1. ordered Al₀.₅In₁.₅O₃ [R3̄, #148]: r2SCAN0 theoretical Eg (direct) 4.458 eV
2. CMoTi [R3m, #160]: SCAN density of electronic states g(E) within roughly 0.2 eV on either side of the Fermi level 0.684 states/eV per atom, Fermi velocity averaged over the Fermi surface 2.630 10⁵ m/s
3. Cu₂F₁₈Li₄Mn₃ [C2, #5]: r2SCAN net magnetic moment μ 0.33 μB/atom
4. ordered Al₀.₇₅In₀.₂₅P [Amm2, #38], uniaxial [100] strain of +1.5%: revPBE+D3(BJ) theoretical Eg (direct) 1.639 eV
5. LiO [P4₂/mmc, #131]: LDA atomic volume 10.0 Å^3/atom; vs experiment: LiO (P63/mmc): volume = 8.47 Å³/atom (diffraction)
6. RhCo2Ni [Pmm2]: PET-OMat-S (machine-learned potential) lowest optical phonon frequency at Γ (imaginary shown as negative) 126.2 cm-1
7. Pt₃SSe₄Te, sheet, uniaxial strain of -0.8% parallel to the shortest primitive vector: HSE06@PBE (remark: doubtful) electron affinity 4.41 eV
8. Sc6BiSb [P-6m2]: rSCAN density of electronic states g(E) within roughly 0.2 eV on either side of the Fermi level 1.272 states/eV per atom
9. ordered WSe₀.₅Te₁.₅ [P3m1, #156]: PBE+D3(BJ) atomic volume 23.1 Å^3/atom
10. ordered HgS₀.₈Se₀.₂ [I4̄m2, #119]: optB86b-vdW+U theoretical band-gap energy 0.00 eV
11. HfMoN₂ [P3̄m1, #164], ordered P3̄m1 structure with 8% unlike-atom pairs: WC (remark: doubtful: it includes the strain energy of another functional's geometry) E_f -1.22 eV atom⁻¹
12. CdI2-type I₂Mg [P3̄m1, #164], -1.2% equibiaxial strain in (0001): PBE+D3(BJ) a-axis length 4.071 Å, unit-cell edge length c 6.871 Å, crystallographic density Dx 4.682 g/cm^3, mean NN distance 2.897 Å, minimum first-shell coordination distance d_min of I 2.897 Å, maximum first-shell I–neighbour separation r_max 2.897 Å; vs experiment: unstrained I2Mg (CdI2 type (C6), P-3m1): a = 4.15, c = 6.89 Å; unstrained I2Mg (P-3m1): density = 4.4 g/cm³
13. Nb₃NiSi₄ [Pm, #6]: PBE (remark: doubtful: it includes the strain energy of another functional's geometry) E_f -0.42 eV atom⁻¹
14. Bi4Sb2Te9, sheet: PBE E_f -0.21 eV atom⁻¹
15. MgO₄SiZn [Imma, #74], +0.8% equibiaxial strain in (001): MACE-MPA-0 (machine-learned potential) atomic volume 10.2 Å^3/atom
16. MoO₁₂Te₃ [P4, #75], keeping the W₃MoO₁₂ lattice: HSE06 theoretical band-gap energy 1.82 eV
17. Ti2CuAl [Cmmm], at 6 GPa: EAM (force field) atomic volume 15.2 Å^3/atom
18. HgMn₄O₈ [C2/m, #12]: PBE crystallographic density Dx 3.765 g/cm^3, mean NN distance 2.047 Å, a-axis length 9.946 Å, lattice parameter b 5.745 Å, unit-cell edge length c 8.930 Å, angle β between the conventional lattice vectors a and c 108.6 deg
19. Ga₂InO₆Sc [R3, #146]: SevenNet-l3i5 (machine-learned potential) c44 65.08 GPa, Hill-averaged Poisson ratio 0.322, polycrystalline P-wave velocity 6.878 km s⁻¹, aggregate shear-wave velocity VS 3.522 km s⁻¹, Debye characteristic temperature from elastic data 523.1 K
20. beta-BMn, FM state: r2SCAN net magnetic moment μ 1.04 μB/atom; vs experiment: BMn (Pnma): saturation moment per atom = 0.96 μB
21. ordered Sn₀.₅Si₀.₅O₂ [C2, #5]: PBE theoretical Eg (direct) 2.851 eV
22. AlInO₃ [R3c, #161]: HSE06@PBE theoretical band-gap energy 4.08 eV
23. Al₂CoCu [P4/mmm, #123]: SevenNet-l3i5 (machine-learned potential) (remark: doubtful: it relaxed to a cell whose proportions differ from the given one's by over 8%) polycrystalline shear modulus in the Voigt-Reuss-Hill approximation 52.49 GPa, aggregate Young's modulus Y (VRH) 141.2 GPa, c11 223.7 GPa, c12 125.7 GPa, c13 134.9 GPa, c33 158.5 GPa
24. SeZn: r2SCAN+D4 theoretical Eg (direct) 1.925 eV; vs experiment: band gap = 2.7 eV (p-type)